DFT results

When HfZr5S6 [P-62m] is calculated with PBEsol, the bulk elastic modulus is 130 GPa.
We ran PET-OMAD-S (machine-learned potential) on triclinic Ca1 Ge1 Se4 Sn1 Sr1 [P1̄] and found that its transverse sound velocity v_t of the polycrystalline aggregate is 2.266 km/s and its Debye temperature from elastic constants is 251.0 K.
When Mg2AgF5 [Cmcm] (-2% biaxial strain in the (001) plane) is calculated with r²SCAN+D4, the atomic volume is 12.0 Å³/atom.
When trigonal Ta-W compound Ta₄W₅ [P3̄m1] is calculated with PET-OMAD-S (machine-learned potential), the bulk elastic modulus is 237 GPa.
We ran HSE06 on monoclinic Mn1 S2 Se2 V2 [C2/m] (parallel spin configuration) and found that its maximum local spin moment is 4.018 μB.
When trigonal S7 Sn1 Te1 W3 [P3m1] is calculated with r²SCAN+D3(BJ), the D_calc is 7.131 g cm⁻³, the average nearest-neighbor distance is 2.477 Å, the cell length a is 3.310 Å, the length of lattice vector c is 25.09 Å and the Sn-site bond length averaged over the 6 nearest neighbours is 2.517 Å.
We ran HSE06 on tetragonal H4 N2 Yb1 [I4₁/amd] and found that its atomic volume is 9.5 Å³/atom. Measurements on it find a volume of 10.04 Å³/atom (293 K, diffraction).
We ran MACE-MPA-0 (machine-learned potential) on monoclinic magnesium cadmium tin oxide (Mg₂CdSn₃O₆) [Cm] and found that its enthalpy of formation is -1.74 eV per atom.
When monoclinic Pt2 Se3 Ta1 Te3 [Cm] is calculated with TM, the electronic density of states near the Fermi level (within about 0.2 eV) is 0.484 states/eV per atom.
When monoclinic As4 B2 Ga1 In1 [Cm] (at a pressure of 2.5 GPa) is calculated with r²SCANh, the calculated minimum direct band gap is 0.962 eV and the 50th-percentile optical transition energy is 4.973 eV.
We ran PET-OMat-S (machine-learned potential) on tetragonal La-Y-Ag compound La₂YAg [I4/mmm] (remark: without LO-TO splitting) and found that its highest-frequency Γ mode without LO–TO splitting is 121 1/cm.
We ran r2SCAN on rhombohedral BiAlO3 [R3c] (-1.2% uniaxial strain along [11-20]) (remark: doubtful) and found that its directional harmonic mean hole mass ⟨1/m_h*⟩⁻¹ is 1.830 m0.
We ran PET-OMat-S (machine-learned potential) on tetragonal Ti-Fe-Ni compound Ti₂FeNi₉ [P4/mmm] and found that its atomic volume is 11.5 Å³/atom.
When Ni3Si [Pm-3m] (+2% biaxial strain in the (110) plane) is calculated with HSE06, the electronic density of states near the Fermi level (within about 0.2 eV) is 0.327 states/eV per atom, the mean Fermi speed is 1.966 10⁵ m/s, the strain energy E_s is 11.06 meV atom⁻¹ and the ⟨σ_∥⟩ (tension positive) is 8.203 GPa.
We ran PBEsol on cubic Rh-Co-Zn-Al compound RhCoZnAl [F4̄3m] and found that its bulk elastic modulus is 198 GPa.
We ran PBEsol on orthorhombic barium strontium tin oxide (Ba₃SrSn₂O₈) [Amm2] and found that its enthalpy of formation is -2.49 eV per atom.
We ran r2SCAN on monoclinic magnesium nickel silicide (Mg₂Ni₂Si₃) [C2/m] and found that its cell length a is 9.183 Å, its b is 3.770 Å, its length of lattice vector c is 6.289 Å, its D_calc is 4.278 g cm⁻³, its average nearest-neighbor distance is 2.375 Å and its β (conventional cell) is 116.8 degrees.
We ran PET-OMat-S (machine-learned potential) on Mg2Cu3Si-type Mn₂Co₃Ge ((112̄0)-plane biaxial strain: -0.5%) and found that its atomic volume is 12.5 Å³/atom.
When tetragonal As1 Ba1 Cd1 F1 [P4/nmm] is calculated with SevenNet-0 (machine-learned potential), the atomic volume is 24.2 Å³/atom.
We ran B1WC on tetragonal yttrium niobium oxide (YNbO₄) [P4̄m2] and found that its calculated bandgap is 3.01 eV. Measurements on YNbO4 (C2/c) find a band gap of 4.1 eV.
When tetragonal Ge1 Ni3 Pt3 Si2 [I4̄m2] (at a pressure of 6 GPa) is calculated with MACE-MPA-0 (machine-learned potential), the atomic volume is 14.2 Å³/atom.
We ran r2SCAN on orthorhombic yttrium nickel sulfide (YNiS₃) [Pnma] and found that its electronic density of states near the Fermi level (within about 0.4 eV) is 0.406 states/eV per atom.
When tetragonal strontium nickel tungsten oxide (Sr₂NiWO₆) [I4/m] (uniaxial strain ε = -1% along [001]) is calculated with mBJ, the effective mass of electrons is 2.25 m0.
We ran PET-OMat-S (machine-learned potential) on Al3Te4 [C2/m] and found that its enthalpy of formation is -0.32 eV per atom.
When monoclinic Ag2 As1 O6 P1 [C2/m] is calculated with r2SCAN, the calculated minimum direct band gap is 1.714 eV.
We ran vdW-DF-cx on Co3Sb [Pm-3m] and found that its atomic volume is 12.4 Å³/atom.
When monoclinic Co-In-Pd compound CoInPd₄ [Pm] is calculated with PBEsol, the atomic volume is 14.8 Å³/atom.
We ran r²SCAN+D3(BJ) on S [I4/mmm] and found that its electronic density of states near the Fermi level (within about 0.2 eV) is 0.314 states/eV per atom and its mean Fermi speed is 9.167 10⁵ m/s.
When hexagonal La-Ga compound LaGa₂ [P6/mmm] ((112̄0)-plane biaxial strain: -3.6%) is calculated with AM05, the calculated bandgap is 0.00 eV. In experiments on unstrained LaGa2 (P6/mmm), the band gap is 0 eV (a metal, no gap).
When NaMnO2 [P2/c] (+1.5% uniaxial strain along [001], other dimensions held) is calculated with HSE06, the magnetic moment per atom is 0.00 μB per atom.
When tetragonal Ti-Ru-Co-Cu compound Ti₃RuCoCu [I4/mmm] ((001)-plane biaxial strain: +1.5%) is calculated with r2SCAN, the electronic density of states near the Fermi level (within about 0.4 eV) is 0.753 states/eV per atom, the spin polarization near E_F is 20.72 %, the maximum local spin moment is 1.484 μB, the strain energy E_s is 3.806 meV atom⁻¹ and the ⟨σ_∥⟩ (tension positive) is 2.981 GPa.
When tetragonal Zn-Cd-Ta-Pd compound ZnCd₃Ta₂Pd₁₈ [I4mm] is calculated with HSE06, the electronic density of states near the Fermi level (within about 0.4 eV) is 0.413 states/eV per atom.